First-principles data

Q: What does HSE06 give for GeSi2 [P-3m1] (-1.2% (0001) biaxial strain)?
A: The calculated smallest direct gap is 1.898 eV.

Task: estimate the LDA result for Ge4S2SeTe [Pm].
Answer: calculated smallest direct gap 0.654 eV

Task: estimate the PBEsol0 result for a two-dimensional (2D) nanosheet of Sc6SSe4Te4.
Answer: calculated smallest direct gap 2.617 eV

Q: What does PW91 give for CaAl2HfO6 [P4/mmm]?
A: The calculated smallest direct gap is 3.027 eV.

Q: What does PBE0@PBE give for InGaS2 [P-6m2]?
A: The calculated smallest direct gap is 2.471 eV.

Q: What does PBEsol give for Sc2InN3 [C2/m] (-1.5% strain applied along the [001] axis)?
A: The calculated smallest direct gap is 1.186 eV.

Task: estimate the optB88-vdW+U result for HgZnSSe [R3m] (+3% biaxial strain in the (0001) plane, other dimensions held).
Answer: calculated smallest direct gap 0.147 eV

Task: estimate the HSE06@PBE result for GaAl3N4 [P-4m2] (at p = 10 GPa).
Answer: calculated smallest direct gap 4.671 eV
Experiment gives GaAl3N4 (alloy, P63mc) a band gap of 5.2 eV (film, doped, 295 K, photoluminescence).

Q: What does HSE06@PBE give for calcite-type InBO3 ((0001)-plane biaxial strain: -1.5%, cell clamped out of plane)?
A: The calculated smallest direct gap is 5.501 eV.

Q: What does GFN1-xTB (tight binding) give for AlB6N7 [Fmm2] (at p = 1 GPa)?
A: The calculated smallest direct gap is 3.454 eV.

Task: estimate the HSE06@PBE result for SnBi4Te7 [P-3m1] (-1.5% (0001) biaxial strain).
Answer: calculated smallest direct gap 0.653 eV

Task: estimate the HSE06@PBE result for theta-Al2O3 [C2/m].
Answer: calculated smallest direct gap 6.571 eV
Experiment gives Al2O3 (α (corundum), R-3c) a band gap of 9.0 eV (approximate value).

Task: estimate the HSE06@PBE result for YInN2 [P-3m1].
Answer: calculated smallest direct gap 1.957 eV

Q: What does r2SCAN give for InAlP2 [P-4m2] (-1% strain applied along the [001] axis)?
A: The calculated smallest direct gap is 2.120 eV.
In the lab, Al0.5In0.5P (alloy, F-43m) shows a smallest direct gap of 2.69 eV (film, 5 K).

Q: What does rVV10 give for YScSi2O7 [C2]?
A: The calculated smallest direct gap is 4.736 eV.

Q: What does GLLB-SC give for Sr2PbMgNb2O9 [P-3m1] (at p = 5 GPa) (remark: doubtful: the k-points may have missed a band edge, or a crossing of bands)?
A: The calculated smallest direct gap is 5.511 eV.